{"formula": "LiH₂N", "sg": "Cm, monoclinic", "xc": "PBEsol+D3", "theoretical smallest direct gap [eV]": 2.667}
{"formula": "BAl₄As₄Sb", "sg": "Imm2, orthorhombic", "xc": "PET-OMAD-S (machine-learned potential)", "remark": "without LO-TO splitting", "highest zone-center phonon [cm-1]": 548}
{"formula": "Ti2NbAu", "sg": "P4/mmm", "case": "on the lattice of Zr2NbAu", "xc": "GGA-PBEsol", "density of states within about 0.2 eV of the Fermi level [states/eV per atom]": 1.280, "mean Fermi velocity [10⁵ m/s]": 2.830}
{"formula": "Al₂LaCu", "sg": "F-43m, cubic", "xc": "r²SCAN", "volume [Å³/atom]": 19.8}
{"formula": "LaIr₂B₂C", "sg": "I4/mmm, tetragonal", "xc": "GGA-PBEsol", "lowest optical phonon at the zone centre (negative if imaginary) [cm⁻¹]": 102.8}
{"formula": "ordered Al₂Sn₀.₅Si₀.₅Te", "sg": "I-4, tetragonal", "xc": "LDA", "lowest optical phonon at the zone centre (negative if imaginary) [cm⁻¹]": 67.13}
{"formula": "ordered W₀.₂₅Mo₀.₇₅SSe₀.₅Te₀.₅", "sg": "P3m1, trigonal", "xc": "rVV10", "lattice constant a [Å]": 3.335, "lattice constant c [Å]": 26.20, "density [g/cm³]": 6.665, "mean distance to the nearest neighbour [Å]": 2.557}
{"formula": "B₃N₂As", "sg": "I-4m2, tetragonal", "case": "[001] axis strained uniaxially by -1.2%", "xc": "r²SCAN", "energy relative to the unstrained cell [meV/atom]": 1.875, "uniaxial stress, positive in tension [GPa]": -5.800}
{"formula": "ordered Sr₀.₅Ca₀.₅Mg₂PAs", "sg": "Cm, monoclinic", "xc": "r²SCAN", "volume [Å³/atom]": 23.3}
{"formula": "Mo₄N₃", "sg": "Cmmm, orthorhombic", "xc": "HSE", "formation energy [eV/atom]": -0.25}
{"formula": "CaMg₂S₃", "sg": "Immm, orthorhombic", "xc": "GGA-PBEsol", "theoretical smallest direct gap [eV]": 3.079}
{"formula": "chalcopyrite ZnSnP₂", "xc": "r²SCAN", "lowest optical phonon at the zone centre (negative if imaginary) [cm⁻¹]": 86.20, "mean lattice thermal conductivity at 300 K [W/(m K)]": 37.67, "lattice thermal conductivity across the c axis at 300 K [W/(m K)]": 37.12, "lattice thermal conductivity along the c axis at 300 K [W/(m K)]": 38.77, "mean lattice thermal conductivity at 300 K with a single isotope of each element [W/(m K)]": 43.23, "expt.": "thermal conductivity = 4.2 W/(m K) (polycrystal, 300 K, flash thermal diffusivity)"}
{"formula": "Zr₄CdGa", "sg": "I422, tetragonal", "case": "[110] axis strained uniaxially by +2%", "xc": "rev-vdW-DF2", "density of states within about 0.2 eV of the Fermi level [states/eV per atom]": 1.030}
{"formula": "AgAlTe₂", "sg": "P-4m2, tetragonal", "xc": "r²SCAN", "density [g/cm³]": 5.280, "mean distance to the nearest neighbour [Å]": 2.685, "lattice constant a [Å]": 4.323, "lattice constant c [Å]": 6.564, "mean distance from the Al site to its 4 nearest neighbours [Å]": 2.654}
{"formula": "TaPd", "sg": "P4/nmm, tetragonal", "case": "[100] axis strained uniaxially by +1.6%", "xc": "BLYP", "remark": "without LO-TO splitting", "highest zone-center phonon [cm-1]": 169}
{"formula": "YAlSi₂O₇", "sg": "C2, monoclinic", "xc": "GGA-PBEsol", "remark": "doubtful", "hole mass (harmonic mean over directions) [m_e]": 2.546}